Computed values

DFT (PBEsol) run on TiVSi2 (Immm) finished: V/N = 13.4 Å^3/atom
DFT (PBEsol) run on InGa4As5 (R3m) finished: V/N = 23.7 Å^3/atom
r²SCAN+D3(BJ)-ATM run on 8H-SiC (P6_3mc) (remark: without LO-TO splitting) finished: highest Γ-point phonon frequency = 973 cm-1 [lab value: SiC (3C (zinc blende), F-43m): highest zone-centre phonon 797.5 cm⁻¹ (292 K, FTIR reflectance)]
DFT (PBEsol) run on ZnCdBr4 (P222_1) finished: reciprocal of the direction-averaged inverse hole effective mass = 0.928 m0
DFT-LDA run on Al4AsSb3 (P-4m2) finished: electron band mass = 0.18 m0
DFT (r2SCAN) run on In2P2S2Te5Se (P1) (remark: doubtful) finished: static relative permittivity = 12.5
optB86b-vdW run on Rb2CN2 (C2/m) finished: enthalpy of formation = -0.59 eV per atom
DFT (r2SCAN) run on Al5InAs6 (P-31m), uniaxial strain ∥ [1-100]: -1% finished: average lateral strain = 0.303 %
BEEF-vdW run on FeCoAl2 (Fm-3m), at 15 GPa finished: near-Fermi-level density of states (DOS, window half-width ≈ 0.2 eV) = 0.817 states/eV per atom, mean magnitude of the group velocity on the Fermi surface = 3.174 10⁵ m/s
hybrid DFT (HSE06) run on Pb3Bi2Se6 (R-3m) finished: computed energy gap = 0.90 eV
rVV10 run on InGeS (R-3m) finished: elastic stiffness constant C44 = 13.24 GPa, VRH Poisson's ratio = 0.275
TASK run on ZnAs2 (I4_122) finished: computed smallest direct gap = 1.667 eV [lab value: ZnAs2 (monoclinic, P21/c): band gap 1.05 eV (exciton optical spectroscopy)]